[DFT-PBEsol] Fe3Sn2 (space group R-3m), biaxially strained by +3% in the (0001) plane: density of states within about 0.2 eV of the Fermi level = 0.575 states/eV per atom, spin polarisation near the Fermi level = 11.27 %, largest spin moment on one atom = 2.100 μB, energy relative to the unstrained cell = 22.05 meV/atom, mean in-plane stress, positive in tension = 7.085 GPa [experiment: unstrained Fe3Sn2 (R-3m): ordered moment = 2.1 μB (single crystal, for Fe, 5 K, saturation magnetization per Fe)]
[WC] ZrMoCN (space group R3m), external pressure of 12 GPa: density of states within about 0.2 eV of the Fermi level = 0.358 states/eV per atom, mean Fermi velocity = 5.181 10⁵ m/s
[WC] FePt2Ga (space group I4/mmm): density of states within about 0.2 eV of the Fermi level = 0.726 states/eV per atom, mean Fermi velocity = 3.241 10⁵ m/s, spin polarisation near the Fermi level = -66.14 %, largest spin moment on one atom = 2.843 μB
[optB86b-vdW] A15 niobium-three-tin (space group Pm-3n): density of states within about 0.2 eV of the Fermi level = 1.520 states/eV per atom
[WC] YSc2Pd3 (space group P4/mmm), under biaxial strain of +1.6% in the (001) plane, other dimensions fixed: density of states within about 0.2 eV of the Fermi level = 0.694 states/eV per atom
[DFT-PBEsol] IrCo8 (space group I4/mmm): density of states within about 0.2 eV of the Fermi level = 1.302 states/eV per atom, spin polarisation near the Fermi level = -46.29 %, largest spin moment on one atom = 1.608 μB, magnetocrystalline anisotropy per volume (positive for an easy axis) = 1.542 MJ/m³, orbital moment of the most magnetic element = 0.073 μB
[DFT-PBEsol] PtCuF4 (space group Immm), -1.5% uniaxial strain along [100]: density of states within about 0.2 eV of the Fermi level = 0.536 states/eV per atom, spin polarisation near the Fermi level = -63.62 %, largest spin moment on one atom = 0.395 μB, energy relative to the unstrained cell = 0.581 meV/atom, uniaxial stress, positive in tension = -1.017 GPa
[MS0] β-W-type Nb3In, under biaxial strain of +2% in the (001) plane, other dimensions fixed: density of states within about 0.2 eV of the Fermi level = 1.496 states/eV per atom, energy relative to the unstrained cell = 15.29 meV/atom, mean in-plane stress, positive in tension = 6.664 GPa
[HISS] Fe6PtPdNi2 (space group P4mm), -4.5% biaxial strain in the (001) plane, other dimensions held (remark: doubtful: the run may have ended in a false, metastable or unconverged electronic or spin state): density of states within about 0.2 eV of the Fermi level = 0.280 states/eV per atom, spin polarisation near the Fermi level = -36.54 %
[DFT-r2SCAN] BaO4 (space group C2/c) (remark: doubtful: the average over energy may be far from the value at the Fermi level itself, and can even change the other way): density of states within about 0.2 eV of the Fermi level = 1.096 states/eV per atom
[r2SCAN+rVV10] Nb3Ta7 (space group C2/m): density of states within about 0.2 eV of the Fermi level = 1.346 states/eV per atom
[optB86b-vdW] RbGeTe2 (space group I4/mcm): density of states within about 0.2 eV of the Fermi level = 0.311 states/eV per atom
[SOGGA11] CrCo (space group Pnma): density of states within about 0.2 eV of the Fermi level = 1.360 states/eV per atom
[DFT-HSE06] YRu2AsP (space group I4mm): density of states within about 0.2 eV of the Fermi level = 0.286 states/eV per atom
[MGGAC] WAu4 (space group I4/m), uniaxial [100] strain of +2% (remark: doubtful: the average over energy may be far from the value at the Fermi level itself, and can even change the other way): density of states within about 0.2 eV of the Fermi level = 0.902 states/eV per atom
[TM] Pd3Au (space group Cmmm): density of states within about 0.2 eV of the Fermi level = 1.459 states/eV per atom, mean Fermi velocity = 2.723 10⁵ m/s
[DFT-r2SCAN] La3Ni4Ga2 (space group C2/m), under biaxial strain of +1.6% in the (100) plane, other dimensions fixed (remark: doubtful: the average over energy may be far from the value at the Fermi level itself, and can even change the other way): density of states within about 0.2 eV of the Fermi level = 0.762 states/eV per atom
[DFT-PBEsol] B2 lead monotelluride: density of states within about 0.2 eV of the Fermi level = 0.633 states/eV per atom, mean Fermi velocity = 6.735 10⁵ m/s
[DFT-HSE06] B2 iron monosilicide, biaxially strained by +1% in the (111) plane (remark: doubtful: the k-mesh, or the interpolation on it, may be too coarse): density of states within about 0.2 eV of the Fermi level = 0.048 states/eV per atom
[N12] AgCu7 (space group Fm-3m): density of states within about 0.2 eV of the Fermi level = 0.301 states/eV per atom, shear modulus (Hill average) = 50.28 GPa, Young's modulus (Hill average) = 133.6 GPa, elastic constant C11 = 165.8 GPa, elastic constant C12 = 111.9 GPa, elastic constant C44 = 76.23 GPa
[r2SCAN+rVV10] MnCo3Pt2Ni2 (space group P-4m2), at 12 GPa: density of states within about 0.2 eV of the Fermi level = 0.545 states/eV per atom, spin polarisation near the Fermi level = -49.84 %, largest spin moment on one atom = 3.658 μB
[DFT-r2SCAN] TiV2TaSi4 (space group Pmm2) (remark: doubtful): density of states within about 0.2 eV of the Fermi level = 0.514 states/eV per atom
[DFT-r2SCAN] Cr3Si-type V3Ni, uniaxial [111] strain of -2%: density of states within about 0.2 eV of the Fermi level = 1.360 states/eV per atom, energy relative to the unstrained cell = 3.569 meV/atom, uniaxial stress, positive in tension = -4.536 GPa
[DFT-r2SCAN] Zr3MoC4 (space group I4/mmm): density of states within about 0.2 eV of the Fermi level = 0.350 states/eV per atom